Simulation summary

compound; space group; case; theory; remark; electron affinity χ [eV]; experiment
Pb2SSe; P4/mmm; (110) surface, 6.1 Å film; revPBE; -; 2.81; -
2H-WTe2; P63/mmc; sheet, 1 layer; HSE06@PBE; -; 3.21; -
W2MoS4Se2; Cm, monoclinic; isolated sheet, 2 monolayers; HSE06@PBE; doubtful; 3.49; -
BaSbCl; Cc, monoclinic; (010) surface plane, 5.3 Å thin film; PBEsol; doubtful: the cells may differ in a second way, such as a distortion that only some of them made, so their differences needn't come from the stated change; 4.04; -
SnPtSSe3; Pm, monoclinic; isolated sheet, 2 monolayers; vdW-DF-cx; doubtful; 4.65; -
GaAl3PAs3; Cm; (010) surface, 10.0 Å film; SCAN; -; 4.45; -
B2NP; P3m1; (11-20) surface, 8.6 Å film; r²SCAN; -; 3.75; -
CuInO2; P3m1; (11-20) surface, 6.9 Å film; PBEsol; -; 4.66; -
Ga6Te3Se2S; -; sheet; HSE06@PBE; doubtful; 3.81; -
Ge2Si; Imma, orthorhombic; (100) surface plane, H-capped slab of thickness 5.9 Å; PBEsol; -; 3.23; -
alpha-GeSe; Pnma; sheet, 1 layer; LDA; -; 3.70; GeSe (Pnma): electron affinity 4.27 eV (ionisation energy less the band gap)
B1 ZnO; -; (001) surface plane, 4.3 Å thin film; PBEsol+D3; -; 3.80; ZnO (P63mc): electron affinity 4.3 eV (n-type)